First-principles data

DFT-LDA run on Li2RhAl (F-43m), in the Li2RhGa lattice finished: calculated energy gap = 0.0 eV
WC run on InGa2PAs2 (I-4m2) finished: calculated energy gap = 0.3 eV
GGA-PBEsol run on perovskite KTaO3 finished: calculated energy gap = 2.1 eV; vs experiment: band gap = 3.65 eV (perovskite, cubic, 77 K, second of two analyses, Faraday effect)
GW (G₀W₀@PBE) run on antifluorite Rb2S (Fm-3m), -1.6% biaxial strain in the (001) plane finished: calculated energy gap = 3.6 eV
GGA-PBEsol run on delafossite AgInO2 (R-3m) finished: calculated energy gap = 0.3 eV; vs experiment: band gap = 2.0 eV
HSE06@PBE run on GaAl2PSb2 (Cm) finished: calculated energy gap = 1.3 eV
HSE06@PBE run on zinc-blende AlP, (110) biaxial strain, ε = -1.6% finished: calculated energy gap = 2.1 eV; vs experiment: unstrained AlP (zincblende, F-43m): band gap = 2.52 eV (300 K, indirect)
r²SCAN+rVV10 run on half-Heusler LiMgAs finished: calculated energy gap = 1.7 eV
r²SCAN run on Hg (P6/mmm) finished: calculated energy gap = 0.0 eV; vs experiment: Hg (solid): band gap = 0 eV (a metal, no gap)
r²SCAN+D3(BJ) run on LiCaF3 (Pm-3m) finished: calculated energy gap = 7.3 eV
DFT-LDA run on PtAg (P4/mmm), in the PtZn lattice finished: calculated energy gap = 0.0 eV
PW91 run on C15 TaV2 (Fd-3m), +3% biaxial strain in the (001) plane finished: calculated energy gap = 0.0 eV; vs experiment: unstrained TaV2 (C-15, Fd-3m): band gap = 0 eV (a metal, no gap)
GGA-PBE run on BPSe4 (I-4) finished: calculated energy gap = 1.1 eV
r²SCAN run on RuAl (Pm-3m), in the NiAl lattice finished: calculated energy gap = 0.0 eV; vs experiment: unstrained RuAl (Pm-3m): band gap = 0 eV (metallic, no gap)
PBE0@PBE run on CuAu-ordered Ga0.5Al0.5N (P-4m2) finished: calculated energy gap = 4.8 eV
PBE0@PBE run on rock-salt SrSe (Fm-3m), under uniaxial strain of -1.6% in the [110] direction finished: calculated energy gap = 3.7 eV; vs experiment: unstrained SrSe (Fm-3m): band gap = 3.81 eV (single crystal, optical spectra)
GW (G₀W₀@PBE) run on ordered Sc0.75Al0.25N (P-6m2) finished: calculated energy gap = 2.2 eV
r²SCAN+rVV10 run on gray tin (Sn), (111) biaxial strain, ε = -1.2% finished: calculated energy gap = 0.0 eV; vs experiment: unstrained Sn (α, Fd-3m): band gap = 0.0 eV (300 K)
DFT-LDA run on CsBr2F (P4/mmm), +3% equibiaxial strain in (001), other strain components zero finished: calculated energy gap = 1.7 eV
HSE06@PBE run on SnO2 (P-3m1) finished: calculated energy gap = 3.4 eV; vs experiment: SnO2 (rutile, P42/mnm): band gap = 3.5 eV
HSE06@PBE run on rock-salt SrTe (Fm-3m), +3.6% biaxial strain in the (111) plane finished: calculated energy gap = 2.3 eV; vs experiment: unstrained SrTe (Fm-3m): smallest direct gap = 3.6 eV (optical spectroscopy)
AM05 run on Na2Te (Fm-3m) finished: calculated energy gap = 2.1 eV
PBE0@PBE run on ordered Mg0.5Zn0.5O (P-4m2), (100) biaxial strain, ε = +1% finished: calculated energy gap = 4.4 eV; vs experiment: Mg0.5Zn0.5O (alloy, P63mc): band gap = 4.5 eV (film)
DFT-LDA run on Li (Im-3m) finished: calculated energy gap = 0.0 eV; vs experiment: band gap = 0 eV (bcc, a metal, no gap)
GW (G₀W₀@PBE) run on marcasite-type FeSe2, (100) biaxial strain, ε = -1.2% finished: calculated energy gap = 0.8 eV; vs experiment: unstrained FeSe2 (Pnnm): band gap = 0.9 eV
HSE06@PBE run on YPS4 (I-4) finished: calculated energy gap = 2.5 eV
revPBE run on pyrite-type RhTe2 finished: calculated energy gap = 0.0 eV; vs experiment: band gap = 0 eV (pyrite type, a metal, no gap)
HSE06+D3(BJ) run on rock-salt RbCl finished: calculated energy gap = 6.4 eV; vs experiment: band gap = 8.29 eV
GGA-PBEsol run on ZnGa2 (Fm-3m) finished: calculated energy gap = 0.0 eV
HSE06@PBE run on α-quartz SiO2 (P3121), +1% biaxial strain in the (0001) plane finished: calculated energy gap = 7.6 eV; vs experiment: unstrained SiO2 (hexagonal, P3121): band gap = 8.9 eV (direct)
HSE06@PBE run on hafnon (HfSiO4), P = 3 GPa finished: calculated energy gap = 7.5 eV; vs experiment: HfSiO4 (amorphous) at ambient pressure: band gap = 6.0 eV
PBE0 run on BaTe (Fm-3m), in the PbTe lattice finished: calculated energy gap = 1.8 eV